## sillimanite (Al2O5Si) (#62)
r²SCAN results
volume: 10.4 Å³ per atom
observed: volume 10.37 Å³/atom (diffraction)

## HfPtO4 (I41md)
MACE-MPA-0 (machine-learned potential) results
volume: 12.0 Å³ per atom

## HfRu2Cu (P4/mmm), at 12 GPa
PET-OMat-S (machine-learned potential) results
volume: 14.1 Å³ per atom

## NaBi2TaO6 (R3), R3 order with 50% unlike pairs
r²SCAN results
volume: 14.2 Å³ per atom

## BaZnHgGa2 (Imm2)
r²SCAN+SOC results
volume: 23.4 Å³ per atom

## vanadium oxydifluoride (VOF2) (#44), spins parallel
LDA results
volume: 11.1 Å³ per atom

## CMoNTi (#160)
r²SCAN results
volume: 10.0 Å³ per atom

## Pb4SSe2Te (F222), -1.5% biaxial strain in the (110) plane
GGA-PBEsol results
remark: doubtful: it relaxed to a cell whose proportions differ from the given one's by over 8%
volume: 28.6 Å³ per atom

## C4H10Br2CuN10 (P-1), at 2 GPa
rVV10 results
volume: 10.0 Å³ per atom
observed: C4H10Br2CuN10 (P-1) at ambient pressure: volume 11.06 Å³/atom (295 K, diffraction)

## Ba3CaRu2S9 (#164)
GGA-PBEsol results
volume: 22.5 Å³ per atom

## AlIn2Se4 (#82)
MS-B86bl results
volume: 30.7 Å³ per atom

## Hg3Te5Zn2 (#160)
GAM results
volume: 36.2 Å³ per atom

## TaTi (#129)
EAM (force field) results
volume: 17.9 Å³ per atom

## CdGeK2 (#63)
r²SCAN results
volume: 33.6 Å³ per atom

## ruthenium tetroxide (RuO4) (#15), -1% biaxial strain in the (001) plane
rev-vdW-DF2 results
volume: 15.1 Å³ per atom

## Cl3HSi (#173), at 2 GPa
r²SCAN+D3(BJ) results
volume: 21.3 Å³ per atom

## Fe6GePt (#123)
GGA-PBEsol results
volume: 11.9 Å³ per atom

## krypton (Kr) (#225), at 3 GPa
LDA results
volume: 30.5 Å³ per atom

## Ga4InN5 (#8), at 3 GPa
PET-OMAD-S (machine-learned potential) results
volume: 11.9 Å³ per atom

## LuAuSi (P-6m2), +1.5% uniaxial strain along [0001]
r²SCAN results
volume: 19.2 Å³ per atom
observed: unstrained LuAuSi (P-6m2): volume 18.79 Å³/atom (diffraction)

## Al4As5Ga (#119)
HSE results
volume: 22.9 Å³ per atom

## In2O7Ti2 (#12), +2% biaxial strain in the (001) plane
r²SCAN results
volume: 14.0 Å³ per atom

## BeZnTe2 (P-4m2), +0.75% biaxial strain in the (001) plane
WC results
volume: 25.0 Å³ per atom

## Ni4Ti3 (#148), at 9 GPa
MEAM (force field) results
volume: 12.4 Å³ per atom
observed: Ni4Ti3 (R-3) at ambient pressure: volume 13.23 Å³/atom (diffraction)